RbLiO in No. 129 by DFT (LDA) → modulus of rigidity (Hill average) 22.42 GPa, VRH Young's modulus 53.25 GPa, C11 97.17 GPa, C12 13.21 GPa, C13 18.35 GPa
YCdGe in No. 194 by PET-OMat-S (machine-learned potential) → modulus of rigidity (Hill average) 28.75 GPa, VRH Young's modulus 75.10 GPa, Hill-averaged Poisson ratio 0.306, longitudinal sound speed in the polycrystalline material 3.907 km s⁻¹, aggregate shear-wave velocity VS 2.065 km s⁻¹, Debye temperature from elastic constants 243.4 K
NbAl2Ir in No. 123 by PET-MAD-S 1.6 (machine-learned potential) → modulus of rigidity (Hill average) 55.42 GPa, VRH Young's modulus 150.9 GPa, C11 253.1 GPa, C12 169.5 GPa, C13 137.9 GPa, C33 246.1 GPa
zinc blende indium arsenide in No. 216 by DFT (PBEsol) → modulus of rigidity (Hill average) 26.52 GPa, VRH Young's modulus 68.72 GPa, C11 78.95 GPa, C12 44.65 GPa, C44 35.51 GPa, Hill-averaged Poisson ratio 0.296; vs measured: shear modulus = 28 GPa, Young's modulus = 74 GPa, C11 = 83.29 GPa (zincblende, 298 K, n-type, ultrasound), C12 = 45.26 GPa (zinc blende, 300 K), C44 = 39.59 GPa (single crystal, 293 K), Poisson's ratio = 0.28 (polycrystal)
YNiSb in F-43m by PET-OMAD-S (machine-learned potential) → modulus of rigidity (Hill average) 58.04 GPa, VRH Young's modulus 145.0 GPa, C11 196.7 GPa, C12 46.39 GPa, C44 48.79 GPa, maximum zone-centre phonon frequency ω_max of the modelled cell 206.5 1/cm
rock-salt PbTe in Fm-3m by DFT (LDA) → modulus of rigidity (Hill average) 29.17 GPa, VRH Young's modulus 73.24 GPa, C11 138.8 GPa, C12 5.45 GPa, C44 15.50 GPa, maximum zone-centre phonon frequency ω_max of the modelled cell 88.71 1/cm; vs measured: shear modulus = 22 GPa (cubic, polycrystal, 293 K), Young's modulus = 56 GPa (cubic, 293 K, polycrystal average from single-crystal data), C11 = 107 GPa (rocksalt), C12 = 7.64 GPa (altaite, 298 K), C44 = 13.43 GPa (single crystal, 303.2 K)
NbMo3 in Fm-3m by PET-OMAD-S (machine-learned potential) → modulus of rigidity (Hill average) 81.74 GPa, VRH Young's modulus 219.6 GPa, maximum zone-centre phonon frequency ω_max of the modelled cell 233.3 1/cm, enthalpy of mixing ΔH_mix with respect to pure Im-3m molybdenum and Im-3m niobium -78.30 meV atom⁻¹, Hill-averaged Poisson ratio 0.343, longitudinal sound speed in the polycrystalline material 5.848 km s⁻¹
hcp yttrium, at 1 GPa by PET-OMAD-S (machine-learned potential) → modulus of rigidity (Hill average) 21.66 GPa, VRH Young's modulus 54.69 GPa, C11 66.48 GPa, C12 21.49 GPa, C13 25.51 GPa, C33 67.79 GPa; vs measured: Y (P63/mmc) at ambient pressure: C13 = 21 GPa; Y (hcp, P63/mmc) at ambient pressure: Young's modulus = 64.8 GPa, C11 = 77.9 GPa (single crystal, 300 K), C12 = 28.5 GPa (single crystal, 350 K), C33 = 76.9 GPa (single crystal, 300 K); Y (hexagonal, P63/mmc) at ambient pressure: shear modulus = 25.6 GPa
magnesium bismuthide in No. 164, on the lattice of Mg3Sb2 by DFT (PBE) → modulus of rigidity (Hill average) 19.07 GPa, VRH Young's modulus 50.83 GPa, C11 76.42 GPa, C12 45.24 GPa, C13 31.78 GPa, C33 86.44 GPa; vs measured: unstrained Mg3Bi2 (P-3m1): shear modulus = 13.4 GPa (resonant ultrasound spectroscopy), Young's modulus = 36 GPa (by resonant ultrasound spectroscopy)
Pb2MgS2Se in No. 164 by PET-OMAD-S (machine-learned potential) → modulus of rigidity (Hill average) 30.12 GPa, VRH Young's modulus 76.94 GPa, C11 86.16 GPa, C12 36.25 GPa, C13 43.99 GPa, C33 100.9 GPa
Ta3Ru2Ti in No. 123 by MACE-MPA-0 (machine-learned potential) → modulus of rigidity (Hill average) 60.05 GPa, VRH Young's modulus 164.1 GPa, C11 277.5 GPa, C12 180.3 GPa, C13 172.3 GPa, C33 242.8 GPa
zinc blende cadmium sulphide in No. 216 by PET-OMAD-S (machine-learned potential) → modulus of rigidity (Hill average) 16.64 GPa, VRH Young's modulus 45.69 GPa, C11 72.29 GPa, C12 53.92 GPa, C44 24.76 GPa, maximum zone-centre phonon frequency ω_max of the modelled cell 279.1 1/cm; vs measured: CdS (P63mc): shear modulus = 15 GPa; CdS (hexagonal, P63mc): Young's modulus = 42 GPa (293 K, polycrystal average from single-crystal data)